DFT results

formula, symmetry, measured, method, result
Fe2O3, #33, "Fe2O3 (Pna21): band gap 2.1 eV (film, Tauc plot)", HSE06, calculated VBM–CBM gap 3.27 eV
PdTiGe, #62, -, r2SCAN, shear modulus G 75.7 GPa; Young's modulus E 197 GPa
V2ThO7, #194, V2ThO7 (α): density 4.6 g/cm³, PBE, mass per unit volume 3.18 g/cc; ΔE vs. competing phases -18 meV/atom; cohesive energy per atom 6.76 eV atom⁻¹
FeMnO3, #87, "FeMnO3 (bixbyite, Ia-3): density 5.032 g/cm³ (X-ray)", r2SCAN, mass per unit volume 4.30 g/cc; cohesive energy per atom 5.01 eV atom⁻¹; N(EF) 0.259 per eV per atom
Au2MoO4, I41/amd, -, PBE, mass per unit volume 1.43 g/cc; ΔE vs. competing phases 108 meV/atom; cohesive energy per atom 4.58 eV atom⁻¹
Ac2O2Se, #164, -, PBE, net magnetization 0.00 Bohr magnetons per atom
Ir2CaP2, #154, -, PBE, enthalpy of formation -0.91 eV atom⁻¹
TaLuO4, #109, TaLuO4 (P2/c): volume 11.92 Å³/atom (diffraction), r²SCANh, mean atomic volume 12.7 Å³/atom
IrSn2KS6, #193, -, r2SCAN, net magnetization 0.00 Bohr magnetons per atom
NaPS3, Cm, -, HSE06, net magnetization 0.00 Bohr magnetons per atom
NiSc2B6, #65, -, PBE, bulk elastic modulus 198 GPa
Mo4NiSiB2, I4/mcm, -, r2SCAN, calculated VBM–CBM gap 0.00 eV
La2NaCsO4, #2, -, r²SCAN+rVV10, mean atomic volume 19.1 Å³/atom
BaMnFe3O7, P3, -, r²SCAN+U, mean atomic volume 13.3 Å³/atom
Pt2Li5H10, #83, -, r2SCAN, mean atomic volume 9.6 Å³/atom
MoTiPbO6, #149, -, r2SCAN, mass per unit volume 6.05 g/cc; cohesive energy per atom 5.70 eV atom⁻¹
Ca5Sb3, I4/mcm, -, PBE, net magnetization 0.12 Bohr magnetons per atom
GaRaKTe5, #140, -, r²SCAN+rVV10, net magnetization 0.00 Bohr magnetons per atom
KMnAs, P4/nmm, -, HSE06, calculated VBM–CBM gap 1.87 eV
FeO2H2F, #1, -, r2SCAN, mean atomic volume 8.9 Å³/atom
InTlCl2, #225, -, DD-RSH-CAM with spin-orbit coupling, calculated VBM–CBM gap 2.33 eV
MoCo3, R-3m, "MoCo3 (P63/mmc): formation enthalpy -21.2 kJ/mol (298 K, solid-electrolyte emf data)", r2SCAN, enthalpy of formation 0.14 eV atom⁻¹
Cu2SnS3, Cc, "density 4.708 g/cm³ (monoclinic, X-ray density)", PBE, mass per unit volume 4.60 g/cc; ΔE vs. competing phases 18 meV/atom; cohesive energy per atom 3.57 eV atom⁻¹; N(EF) 0.025 per eV per atom
MnB2O4, #4, -, r²SCAN+U, net magnetization 0.00 Bohr magnetons per atom